First-principles data

Nb$_2$Se$_4$Sr [Pbcm] was studied in r2SCAN, where its density ρ equals 5.80 g/cm3, its energy relative to the most stable decomposition products equals 25 meV/atom and its E$_{coh}$ equals 4.93 eV atom⁻¹.
Within r2SCAN+rVV10, La2SbN [C2/c] is found to have a volume of 29 Å³/atom.
Within r2SCAN, H in an interstitial position in C$_2$HfW [P6$_3$/mmc] is found to have an interstitial hydrogen binding energy of -1.86 eV, a V(host + one H atom) − V(host) of 2.3 Å3 and a H-induced change in net cell magnetic moment (one atom added) of 0.00 Bohr magnetons.
Within r2SCAN+rVV10, Rb5Na2Ag8V5O20 [I-4] is found to have a net magnetic moment μ of 0.0 Bohr magnetons per atom.
Within the study of doping limits (r2SCAN+rVV10, against HSE06's band edges), TlDyP2Se6 [P21] is found to have an n-type doping limit below the conduction band minimum of 0.93 eV and a lowest Fermi level attainable by p-type doping, referenced to the VBM of -0.30 eV.
Al$_6$Pd$_2$Pt [P$\bar{3}$m1] was studied in r2SCAN, where its shear modulus μ equals 39 GPa and its Young's modulus equals 105 GPa.
Within r2SCAN+D4, Hf$_3$Lu$_2$S$_9$ [C2/m] is found to have a density ρ of 5.96 g/cm3 and an energy relative to the most stable decomposition products of 19 meV/atom.
Ca3AsN [Pnma] was studied in r2SCAN, where its B$_0$ equals 65 GPa.
Within r2SCAN, H in an interstitial position in Co$_3$Mn [Fm$\bar{3}$m] is found to have an interstitial hydrogen binding energy of -0.51 eV, a V(host + one H atom) − V(host) of 2.9 Å3, a H-induced change in net cell magnetic moment (one atom added) of -0.33 Bohr magnetons and a drop in the cell's total magnetization with one H atom added of 0.33 Bohr magnetons.
Within r2SCAN, FrMgSb [Pnma] is found to have a computed electronic band gap of 1.4 eV.
CdF$_{16}$Mg$_4$V$_3$ [Imm2] was studied in r2SCAN+U, where its shear modulus μ equals 36 GPa and its Young's modulus equals 96 GPa.
Within r2SCAN+rVV10, Cl$_3$Cs$_4$I [P4/mmm] is found to have a shear modulus μ of 11 GPa and a Young's modulus of 28 GPa.
pyrochlore O$_7$Pt$_2$Y$_2$ was studied in r2SCAN, where its E$_f$ equals -2.2 eV atom⁻¹.
Within r2SCAN+rVV10, Li11Ga4C24 [P-3m1] is found to have a shear modulus μ of 74 GPa and a Young's modulus of 182 GPa.
Within r2SCAN, a (101) slab of CuS$_2$Sc [C2/m] is found to have a γ$_{surf}$ of 0.4 J/m^2.
Within GW (G0W0 from r2SCAN), Si3C5 [I-42m] (start: r²SCAN) is found to have a computed electronic band gap of 2.4 eV.
Within r2SCAN+rVV10, a (010) slab of NbNiSe$_2$ [Pmna] (no spin) is found to have a γ$_{surf}$ of 0.2 J/m^2.
The (010) surface of SrO3 [Aea2] was studied in r2SCAN, where its γ$_{surf}$ equals 0.6 J/m^2.
Within r2SCAN+U, Pb3CdRu4O14 [R-3m] is found to have a shear modulus μ of 91 GPa and a Young's modulus of 231 GPa.
CsSc$_{16}$Te$_{20}$ [P$\bar{6}$m2] was studied in PBEsol, where its shear modulus μ equals 11 GPa and its Young's modulus equals 28 GPa.
Within r2SCAN+rVV10, B$_5$Hf$_2$MgNaTb [P$\bar{3}$m1] (remark: 4f moments left out) is found to have a net magnetic moment μ of 0.0 Bohr magnetons per atom.
Within r2SCAN+D4, Bi$_2$O$_3$ (bismuth trioxide) [C2/m] is found to have a volume of 16 Å³/atom. When Bi2O3 (P-421c) is measured, the volume is 16.91 Å³/atom (diffraction).
Bi8Mo7Se14S12 [P1] was studied in r2SCAN+rVV10, where its computed electronic band gap equals 0.5 eV.
Within r2SCAN, FO$_5$Re$_2$ [P4/mmm] is found to have a volume of 14 Å³/atom.